DFT results

formula & symmetry & case & functional & remark & result & experiment \\
\hline
Cs$_{2}$CdO$_{2}$ & I4/mmm & - & TM & - & theoretical band gap 1.70 eV & - \\
Cd$_{4}$ZnSeTe$_{4}$ & I$\bar{4}$m2 & - & HSE06 & - & volume 32.7 Å³ per atom & - \\
SrCoO6Br & P312 & -0.5% uniaxial strain along [0001] & r2SCAN & - & lattice constant a 4.878 Å; lattice constant c 5.413 Å; density 4.800 g/cm³; mean distance to the nearest neighbour 1.898 Å; shortest distance from O to its first shell of neighbours 1.817 Å; longest distance from O to its first shell of neighbours 1.873 Å & - \\
MoP & Pnma & - & PBEsol & without LO-TO splitting & highest zone-center phonon frequency 414 cm⁻¹ & MoP (P-6m2): highest zone-centre phonon 409 cm⁻¹ (single crystal, Raman at room temperature) \\
Hg2SeTe & Pmc21 & - & PBEsol & - & density 7.981 g/cm³; lattice constant a 4.474 Å; lattice constant b 7.718 Å; lattice constant c 7.324 Å; mean distance from the Hg site to its 4 nearest neighbours 2.740 Å & - \\
In$_{2}$AlGaNAs$_{3}$ & Cm & - & LDA & - & volume 21.1 Å³ per atom & - \\
PbSiO$_{3}$ & Pm$\bar{3}$m & - & B3PW91 & - & theoretical band gap 3.13 eV & - \\
TiMo$_{2}$ & Cmcm & - & EAM (force field) & - & shear modulus (Hill average) 95.41 GPa; Young's modulus (Hill average) 246.7 GPa; Poisson's ratio (Hill average) 0.293; longitudinal speed of sound in a polycrystal 6.286 km/s; transverse speed of sound in a polycrystal 3.404 km/s; elastic Debye temperature 447.7 K & - \\
Ru$_{2}$CuPtO$_{8}$ & Immm & - & HSE06 & - & theoretical band gap 0.00 eV & - \\
Ti$_{2}$CuGe & P4/mmm & +1% biaxial strain in the (001) plane & HSE06 & - & theoretical band gap 0.00 eV & - \\
RbBrF$_{2}$ & P6$_{3}$/mmc & +2% biaxial strain in the (0001) plane & HISS & - & theoretical band gap 5.60 eV & - \\
wurtzite MgSe & P63mc & -4.5% biaxial strain in the (10-10) plane & PBEsol+D3(BJ)+SOC & - & lowest optical phonon at the zone centre (negative if imaginary) 45.82 cm⁻¹ & - \\
RbTlGe$_{2}$Cl$_{6}$ & R3 & - & PBEsol & - & elastic Debye temperature 115.0 K & - \\
MoWSe6 & P4/n & - & r2SCAN & - & formation energy -0.21 eV per atom & - \\
Al$_{5}$P$_{2}$AsSb$_{2}$ & R3m & - & PET-OMAD-S (machine-learned potential) & - & volume 24.1 Å³ per atom & - \\
Rb$_{4}$ZnAs$_{2}$ & R$\bar{3}$m & - & PBEsol & - & bulk modulus 15 GPa & - \\
ZrO2 & Pca21 & +0.5% biaxial strain in the (010) plane & r2SCAN & - & volume 11.5 Å³ per atom & unstrained ZrO2 (Pca21): volume 11.28 Å³/atom (diffraction) \\
CH5NO2 & Pc & at 3 GPa & rVV10 & - & lowest optical phonon at the zone centre (negative if imaginary) 54.52 cm⁻¹ & - \\
Na2HgSnS4 & I-4 & - & SevenNet-0 (machine-learned potential) & - & volume 28.0 Å³ per atom & - \\
Rb$_{2}$SeCl$_{4}$IBr & I4mm & - & r2SCAN & without LO-TO splitting & highest zone-center phonon frequency 264 cm⁻¹ & - \\
SrCaHf$_{2}$N$_{4}$ & P4mm & +1.6% biaxial strain in the (001) plane & PET-OMAD-S (machine-learned potential) & - & energy relative to the unstrained cell 5.021 meV/atom; mean in-plane stress, positive in tension 3.167 GPa & - \\
Ni$_{5}$SbTe$_{2}$ & I4/mmm & - & TM & - & density of states within about 0.2 eV of the Fermi level 0.685 states/eV per atom & - \\
Au$_{6}$BSn$_{2}$ & Fm$\bar{3}$m & - & HSE06 & - & theoretical band gap 0.00 eV & - \\
NiAgCu$_{2}$ & P4mm & - & HSE06 & - & density of states within about 0.2 eV of the Fermi level 0.322 states/eV per atom; mean Fermi velocity 7.696 10⁵ m/s & - \\